Computed values

Cu3Ga3SiSe8 (P-4) | DFT (PBEsol) | volume per atom: 21.9 Å³/atom
monoclinic BiBa2PO2Te3 (Cm, No. 8) | DFT (r2SCAN) | directionally averaged hole effective mass (harmonic mean): 0.306 m_0
AgAl3 (P63/mmc) | HLE17 | 589 nm reflectivity: 89.92 % | index of refraction at 589 nm: 1.036 | extinction coefficient k at 589 nm: 6.083 | index of refraction at 193 nm: 0.213 | extinction coefficient k at 193 nm: 1.681
tetragonal In2Sr3O6 (I4/mmm, No. 139), +1.5% biaxial (001) strain at constant perpendicular cell length | DFT (r2SCAN) | conduction-band effective mass: 0.32 m_0
orthorhombic vanadium dioxide (VO2) (Fmm2, No. 42) | DFT (r2SCAN) | average DOS within approximately ±0.2 eV of the Fermi level: 0.411 states/eV per atom | mean carrier speed at the Fermi energy: 1.544 10⁵ m/s | degree of spin polarisation around E_F: -74.31 % | largest local spin magnetic moment μ_spin: 0.656 μ_B
monoclinic Pb5Se5Te (C2/m, No. 12) | hybrid DFT (HSE06) | computed energy band gap: 0.00 eV
C20H28Br2O4 (P21/c), at 2 GPa | optB88-vdW (remark: doubtful) | directionally averaged hole effective mass (harmonic mean): 3.671 m_0
monoclinic C8H4N2Se2 (P21/c, No. 14), using the C8H4N2S2 cell parameters | GW (G0W0 from r2SCAN) | computed energy band gap: 4.68 eV
monoclinic Ni2MnRhSe8 (C2/m, No. 12) | DFT-LDA (remark: not the ground state) | average DOS within approximately ±0.4 eV of the Fermi level: 0.500 states/eV per atom | degree of spin polarisation around E_F: -12.08 % | largest local spin magnetic moment μ_spin: 2.667 μ_B
Ba6Bi3O2 (I4/mmm) | DFT (PBEsol) | enthalpy of formation: -1.57 eV/atom
cubic SnTa3 (Pm-3n, No. 223) | r2SCAN+SOC | average DOS within approximately ±0.2 eV of the Fermi level: 1.092 states/eV per atom
triclinic NiCoPd2Sb8 (P-1, No. 2), +0.75% equibiaxial strain in (001) | DFT (r2SCAN) | volume per atom: 21.9 Å³/atom
rhombohedral AgCa2LiCl6 (R3, No. 146), +2% equibiaxial strain in (0001) | hybrid DFT (HSE06) | computed energy band gap: 5.23 eV
Ti8Fe6IrPt (I4/mmm), -3% biaxial strain in the (110) plane | hybrid DFT (HSE06) | volume per atom: 12.9 Å³/atom
Cu4NiCd (P4/mmm) | MS-B86bl (remark: doubtful: it includes the strain energy of another functional's geometry) | enthalpy of formation: 0.07 eV/atom
tetragonal NiPt2CoFe2 (P4mm, No. 99) | DFT (PBEsol) | average DOS within approximately ±0.2 eV of the Fermi level: 1.007 states/eV per atom | degree of spin polarisation around E_F: -64.06 % | Voigt–Reuss–Hill shear modulus: 110.3 GPa | Young's modulus E in the Hill approximation: 285.5 GPa | second-order elastic constant C11: 441.6 GPa | second-order elastic constant C12: 94.05 GPa
tetragonal CdK2SiTe4 (I-42m, No. 121), +1% equibiaxial strain in (110) | PET-MAD-S 1.6 (machine-learned potential) | volume per atom: 33.7 Å³/atom
tetragonal Co5Rh4 (I4/mmm, No. 139) | DFT (PBEsol) | magnetic moment: 1.02 μB per atom
Ga4Te2SeS (R3m) | rev-vdW-DF2 (remark: doubtful: the gap is so narrow that the bands may be inverted) | conduction-band effective mass: 0.08 m_0
orthorhombic Au2V (Cmcm, No. 63) | DFT (PBEsol) | cell length a: 8.417 Å | b lattice parameter: 4.779 Å | unit-cell edge length c: 4.779 Å | density ρ: 15.37 g/cc; vs experiment: a = 8.482, b = 4.81, c = 4.684 Å (diffraction, on the paper's own axes)
cubic rubidium hexachlorotellurate (Rb2TeCl6) (Fm-3m, No. 225), using the Rb2TeBr6 cell parameters | DFT (r2SCAN) | mean nearest-neighbour distance: 2.847 Å | mean distance between the Cl site and its first-shell neighbors: 2.562 Å
tetragonal SnNi2Co (P4/mmm, No. 123) | optB88-vdW+SOC | computed energy band gap: 0.00 eV
Fe4CoNi3 (Fmm2) | SevenNet-l3i5 (machine-learned potential) (remark: not the ground state) | θ_D^el: 352.0 K
CaGeAs2O8 (C2/m) | DFT (PBEsol) (remark: without LO-TO splitting) | highest optical phonon frequency at Γ: 927 cm-1